Simulation summary

| formula | space group | case | method | remark | result | experiment |
|---|---|---|---|---|---|---|
| FeI2 | P-3m1 | - | rev-vdW-DF2 | not the ground state | average DOS within approximately ±0.2 eV of the Fermi level 1.105 states/eV per atom; ⟨vF⟩ 1.000 10⁵ m/s; spin polarization ratio near the Fermi energy -96.89 %; maximum site-projected spin moment 3.360 μB | ordered moment = 3.7 μB (for Fe) |
| HgZn2S3 | #156 | P substitutional on S (PS) (site 5 of 6), 1-in-18 replacement | DFT (PBEsol) | - | energy of substitution 1.41 eV | - |
| ordered Na0.5Li0.5TaO3 | #146 | - | MACE-MPA-0 (machine-learned potential) | - | ΔHf -2.81 eV atom⁻¹ | - |
| CoNiSi4 | #166 | Al substitutional on Si (AlSi) (next to 4 Ni), x_Al = 12.5% | DFT (PBEsol) | - | average DOS within approximately ±0.4 eV of the Fermi level 0.270 states/eV per atom | - |
| fluorite-type SrCl2 | - | (111) slab, thickness t = 8.0 Å | DFT (PBEsol) | doubtful | ⟨dNN⟩ 2.982 Å; smallest interatomic separation 2.962 Å | - |
| In2Si2O7 | #12 | - | PW91 | doubtful: it includes the strain energy of another functional's geometry | ΔHf -2.15 eV atom⁻¹ | - |
| GeBi2Te4 | - | neutral vacant Bi site (VBi) (site 1 of 2) in a sheet, +1% in-plane biaxial strain, 28-atom supercell | vdW-DF-C09 | doubtful | WF 5.42 eV | - |
| AuTlSe2 | #119 | (100) slab, thickness t = 9.2 Å | DFT-LDA | - | average DOS within approximately ±0.2 eV of the Fermi level 0.405 states/eV per atom | - |